DFT results

Ni2SiO4 in Fd-3m; hybrid DFT (HSE06); spin moment of Ni 1.72 μB; vs expt.: Ni2SiO4 (Pnma): ordered moment = 2.08 μB (for Ni, 2 K, neutron powder diffraction)
fluorite-type TiH2; PET-OMat (a learned potential that was trained on PBE), at its own relaxed structure and not DFT's; volume 7.2 Å³/atom; vs expt.: volume = 7.42 Å³/atom (diffraction)
defect chalcopyrite ZnGa2Se4; rev-vdW-DF2; volume 24.2 Å³/atom
sulvanite Cu3NbS4 in P-43m, on the r2SCAN structure; CAM-B3LYP; calculated least direct gap 5.91 eV
lanthanum silicide La5Si3 in I4/mcm, no. 140; optB88-vdW; spin moment of La 0.00 μB
intermetallic MnPt in P4/mmm, no. 123; vdW-DF-cx (remark: in its own antiferromagnetic order); net moment 0.00 μB/atom
europium palladium silicide EuPd2Si2 in I4/mmm, no. 139; DFT (r2SCAN); cohesive energy 4.79 eV per atom
D022 VPt3; optB88-vdW; energy of formation -0.46 eV/atom; vs expt.: formation enthalpy = -110 kJ/mol (direct synthesis calorimetry at 1473 K)
L12 ZrRh3; revTPSS; longitudinal speed of sound 6.10 km/s; transverse speed of sound 3.42 km/s; Debye temperature 457 K; vs expt.: Debye temperature = 436 K (calorimetric)
cesium cerium cadmium selenide CsCeCdSe3 in Cmcm, no. 63; rev-vdW-DF2; spin moment of Ce 0.99 μB
Heusler Co2MnSi in Fm-3m; PBE0; energy of formation -0.35 eV/atom; vs expt.: formation enthalpy = -169 kJ/mol (at 298 K, by direct synthesis calorimetry)
V5Si3 in I4/mcm; r2SCAN-L; lattice constant a 9.357 Å; lattice constant c 4.706 Å; vs expt.: a = 9.428, c = 4.75 Å (T1, tetragonal)
calcium manganese oxide CaMn2O4 in Pbcm, no. 57; DFT (LDA); energy of formation -2.31 eV/atom
Cs2ZnGe3S8 in P2_1/c, no. 14, using the r2SCAN-rVV10 relaxed structure; B3LYP (remark: it relaxed far from the starting structure); calculated least direct gap 3.58 eV
strontium gallium sulfide SrGa2S4 in Fddd, no. 70; revPBE+D3; lattice constant a 12.158 Å; lattice constant b 20.376 Å; lattice constant c 20.602 Å; vs expt.: a = 12.222, b = 20.501, c = 20.843 Å (orthorhombic layered, single crystal, 293 K, Fddd setting, single-crystal XRD, on the paper's own axes)
FeTe2O5Br in P21/c; revPBE+D3 (remark: D3 may have made this false); volume 16.7 Å³/atom; vs expt.: volume = 16.67 Å³/atom (291 K, diffraction)
D03 Mn3Si; BEEF-vdW; volume 11.3 Å³/atom; vs expt.: volume = 11.71 Å³/atom (diffraction)
orthorhombic ZnSiN2 in Pna21, on the r2SCAN structure; G0W0 and the Wannier-Mott model, for the lowest exciton, which may be dark or indirect (remark: estimated for the indirect exciton, with the direct one at 5.40 eV, and with the binding by the Wannier–Mott model); calculated optical gap 5.08 eV
thallium mercury selenide Tl2Hg3Se4 in C2/c, no. 15; rVV10; lattice constant a 12.302 Å; lattice constant b 7.125 Å; lattice constant c 13.606 Å; cell angle β 116.99 degrees
pyrite-type SiAs2; PBE0; energy of formation 0.05 eV/atom; vs expt.: SiAs2 (Pbam): formation enthalpy = -11.1 kJ/mol (298 K, direct synthesis drop calorimetry)
Sm2O3 in C2/m, on the r2SCAN structure; an optimally tuned hybrid (remark: 4f levels left out); calculated least direct gap 6.07 eV; vs expt.: Sm2O3 (B-form, C2/m): optical gap = 5.04 eV (film, 298 K, UV absorption edge)
EuIn2As2 in P63/mmc; PBE+D3; spin moment of Eu 6.79 μB
Sb2O5 in C2/c, no. 15; r2SCAN+rVV10, corrected for spin-orbit coupling; energy of formation -1.48 eV/atom; vs expt.: formation enthalpy = -232 kcal/mol (298 K)
chalcopyrite CuGaS2; hybrid DFT (HSE06); elastic constant C33 113 GPa; elastic constant C44 51.8 GPa; elastic constant C66 51.7 GPa